Calculated properties

ordered Ca$_2$SiSe$_{3.5}$S$_{0.5}$ (space group No. 6); DFT-PBEsol; softest optical mode frequency at q = 0 (negative if unstable): 38.43 1/cm; average high-frequency dielectric constant: 6.301; direction-averaged n(0): 2.510
KCu$_2$SbSe$_4$ (space group No. 121); PET-OMat-S (machine-learned potential); softest optical mode frequency at q = 0 (negative if unstable): 22.75 1/cm
AgSc2In (space group Pmmm); MACE-MPA-0 (machine-learned potential); softest optical mode frequency at q = 0 (negative if unstable): 84.58 1/cm
HfSnPtS$_6$ (space group No. 156); r2SCAN+rVV10; softest optical mode frequency at q = 0 (negative if unstable): 22.14 1/cm
Hf$_2$CN$_4$ (space group No. 164); DFT-r2SCAN; softest optical mode frequency at q = 0 (negative if unstable): 116.2 1/cm
NaICl$_2$ (space group No. 15); DFT-HSE06; softest optical mode frequency at q = 0 (negative if unstable): 31.56 1/cm
InGa$_2$Al$_3$As$_6$ (space group No. 156), ε$_{biax}$ = +4.5% in the (0001) plane; DFT-HSE06; softest optical mode frequency at q = 0 (negative if unstable): 36.92 1/cm
GaAl$_4$N$_2$P$_3$ (space group No. 119), ε$_{biax}$ = +1.6% in the (001) plane; SG4; softest optical mode frequency at q = 0 (negative if unstable): 86.82 1/cm
Sn2S2SeTe (space group P3m1); HSE06+D3(BJ); softest optical mode frequency at q = 0 (negative if unstable): 30.11 1/cm
PtCd$_5$ (space group No. 65); SevenNet-l3i5 (machine-learned potential); softest optical mode frequency at q = 0 (negative if unstable): 51.60 1/cm
In$_2$Te$_3$ (space group No. 109); DFT (LDA); softest optical mode frequency at q = 0 (negative if unstable): 22.23 1/cm
bridgmanite (MgSiO$_3$); r2SCAN+D3(BJ)-ATM; softest optical mode frequency at q = 0 (negative if unstable): 184.1 1/cm; average high-frequency dielectric constant: 3.177; direction-averaged n(0): 1.782; vs lab value: refractive index 1.724 (orthorhombic perovskite, single crystal, at 589 nm, middle principal value); MgSiO3 (Pbca): electronic permittivity 2.69 (along b, 60 K, polarised infrared reflectance)
InGaO3 (space group Cmc21); r2SCAN+D3(BJ); softest optical mode frequency at q = 0 (negative if unstable): 73.01 1/cm
ordered PbGeS$_{0.5}$Te$_{1.5}$ (space group No. 160); PET-OMat-S (machine-learned potential); softest optical mode frequency at q = 0 (negative if unstable): 28.89 1/cm
KSrCO$_3$F (space group No. 187); DFT-PBEsol; softest optical mode frequency at q = 0 (negative if unstable): 60.15 1/cm
Mo$_6$As$_5$P (space group No. 189); DFT-r2SCAN; softest optical mode frequency at q = 0 (negative if unstable): 139.9 1/cm